Simulation summary

[PBEsol] CdCrF₆In (space group P312): volume per atom = 17 Å^3/atom
[PET-OMAD-S (machine-learned potential)] Cd₅S₃SeTe₂Zn (space group Cm), (010) biaxial strain, ε = -2%: volume per atom = 27 Å^3/atom
[PBEsol] Ca₂CdNSn (space group P4/mmm): volume per atom = 21 Å^3/atom
[PBEsol] FH₂Na₃ (space group P-3m1): volume per atom = 13 Å^3/atom
[r2SCAN] AlAs₆Ga₂In₃ (space group P-4m2): volume per atom = 26 Å^3/atom
[PBEsol] CuInNi₂ (space group P4/mmm): volume per atom = 13 Å^3/atom
[HSE06] beta-copper(I) tetraiodomercurate(II) (space group I-42m): volume per atom = 34 Å^3/atom [lab value: volume 32.45 Å³/atom (diffraction)]
[PBEsol] Bi₂Cs₂O₅ (space group P1) (remark: doubtful): volume per atom = 23 Å^3/atom
[r2SCAN] Al₃Ni₅ (space group Cmmm), (010) biaxial strain, ε = +3%: volume per atom = 12 Å^3/atom
[r2SCAN+D3(BJ)] O₆PdPtSr₂ (space group P312): volume per atom = 15 Å^3/atom
[r2SCAN] Al₂GaIn₂N₅ (space group Cm): volume per atom = 12 Å^3/atom
[PBEsol] TaIrSi (space group F-43m), -1.5% uniaxial strain along [111]: volume per atom = 17 Å^3/atom [lab value: unstrained TaIrSi (Pnma): volume 14.64 Å³/atom (diffraction)]
[PET-OMat-S (machine-learned potential)] NbWSiC3 (space group P3m1), +0.8% biaxial strain in the (10-10) plane: volume per atom = 13 Å^3/atom
[PBEsol] CSi₆Sn (space group P3m1): volume per atom = 19 Å^3/atom
[PBEsol] HfSbTi (space group I4mm): volume per atom = 19 Å^3/atom
[vdW-DF-C09] Pb₂Se₃Sn (space group P-3m1): volume per atom = 29 Å^3/atom
[PBEsol] Ga₂SeTe (space group R-3m): volume per atom = 22 Å^3/atom
[GFN1-xTB (tight binding)] rock-salt indium arsenide: volume per atom = 19 Å^3/atom [lab value: InAs (F-43m): volume 27.79 Å³/atom (diffraction)]
[MACE-MPA-0 (machine-learned potential)] zirconium monosulfide (ZrS) (space group Cmcm): volume per atom = 18 Å^3/atom [lab value: ZrS (P4/nmm): volume 19.88 Å³/atom (diffraction)]
[AM05] NiPtAl2 (space group P4/mmm): volume per atom = 13 Å^3/atom
[PBEsol] K2LiAs (space group R3m): volume per atom = 30 Å^3/atom
[rVV10] O1-nickel dioxide, uniaxial strain ε = +0.8% along [1-100] (remark: doubtful: it relaxed to a cell whose proportions differ from the given one's by over 8%): volume per atom = 10 Å^3/atom
[GFN1-xTB (tight binding)] Ge₂Si₃Sn (space group I-4m2): volume per atom = 24 Å^3/atom
[PBEsol] CN₄V₂W₃ (space group P3m1): volume per atom = 9 Å^3/atom